CuIrO4 (I41md)
functional: MACE-MPA-0 (machine-learned potential)
remark: without LO-TO splitting
highest zone-center phonon frequency: 649 cm⁻¹

Sn2GaNb5 (C2/c)
functional: DFT (PBEsol)
remark: doubtful: it relaxed to a cell whose proportions differ from the given one's by over 8%
volume: 17.9 Å³ per atom
expt.: Sn2GaNb5 (I4/mcm): volume 18.13 Å³/atom (diffraction)

Pd2MgSb (Fm-3m), (110) facet, slab thickness = 11.4 Å
functional: hybrid DFT (HSE06)
remark: doubtful: it includes the strain energy of another functional's geometry
surface energy: 0.82 J/m²

InPd2Ti (Fm-3m)
functional: DFT (r2SCAN)
density of states within about 0.4 eV of the Fermi level: 0.717 states/eV per atom

L10 NiFe (P4/mmm), (110) surface, 3.5 Å film
functional: EAM (force field)
surface energy: 1.72 J/m²

ordered SrTe1.5Se1.5 (Cm)
functional: DFT (r2SCAN)
remark: doubtful
hole mass (harmonic mean over directions): 0.495 m_e

In7P4AsSb2 (Cm), N substituting for P (site 2 of 4), 1 in 12
functional: DFT (r2SCAN)
lattice constant a: 18.72 Å
lattice constant b: 4.284 Å
lattice constant c: 10.53 Å
mean distance from the doped site to its 4 nearest neighbours: 2.246 Å
change in volume per atom: -2.093 %

ordered Sr0.7Ca0.3 (P-1)
functional: PET-MAD-S 1.6 (machine-learned potential)
lowest optical phonon at the zone centre (negative if imaginary): 55.94 cm⁻¹

In2ZnIr (P63/mmc)
functional: r2SCAN+SOC
density of states within about 0.4 eV of the Fermi level: 0.218 states/eV per atom

Sn2PbTe3 (Immm)
functional: hybrid DFT (HSE06)
formation energy: -0.33 eV per atom

La2PdAs2 (P63/mmc), neutral La-on-Pd antisite, 30-atom cell, from the pure elements
functional: optB88-vdW
remark: doubtful: it includes the strain energy of another functional's geometry
formation energy: 2.66 eV

GdCoBC (Cc)
functional: hybrid DFT (HSE06)
net magnetic moment: 2.04 μB per atom

TiCuAl2 (R-3m), (11-20) surface, 7.1 Å film
functional: DFT (r2SCAN)
mean distance to the nearest neighbour: 2.577 Å
distance between the film's outermost nuclei: 5.598 Å
shortest distance between two atoms: 2.451 Å

Ga4V2Sc (I4/mmm), (101) facet, slab thickness = 8.0 Å
functional: DFT (PBEsol)
density of states within about 0.2 eV of the Fermi level: 0.833 states/eV per atom

In3Mg5Sr2 (C222), europium substituting for strontium, sublattice concentration 1/6
functional: PET-OMat-S (machine-learned potential)
substitution energy: 0.01 eV

ordered Hf0.75Zr0.25Re2 (P3m1)
functional: DFT (PBEsol)
volume: 16.9 Å³ per atom

LiScRu2O6 (Pmc21)
functional: SevenNet-l3i5 (machine-learned potential)
volume: 10.4 Å³ per atom

NbMoN2 (Pmma), neutral N vacancy (next to 4 Mo and 2 Nb), 32-atom cell
functional: r2SCAN+SOC
density of states within about 0.4 eV of the Fermi level: 0.408 states/eV per atom

Ru2Pt5AgAl7 (Cm), Ge substituting for Al (site 4 of 7), 1 in 21
functional: DFT (r2SCAN)
lattice constant a: 6.935 Å
lattice constant b: 4.001 Å
lattice constant c: 18.84 Å
mean distance from the doped site to its 10 nearest neighbours: 2.840 Å
change in volume per atom: 0.141 %

RhCoAs2 (P21/m)
functional: WC
calculated band gap: 0.00 eV

Y2C3N6 (C2/m)
functional: DFT (r2SCAN)
mean electron effective mass: 0.80 electron masses

SnZn2La5 (I4/mcm), neutral lanthanum self-interstitial, pure-element reservoirs, 32-atom supercell
functional: r2SCAN+SOC
remark: doubtful: it includes the strain energy of another functional's geometry
formation energy: 1.00 eV

V3Se (Pm-3n)
functional: AM05
formation energy: -0.34 eV per atom

ZrYSb (I4/mmm), lead substituting for antimony, sublattice concentration 1/10
functional: DFT (PBEsol)
substitution energy: 1.32 eV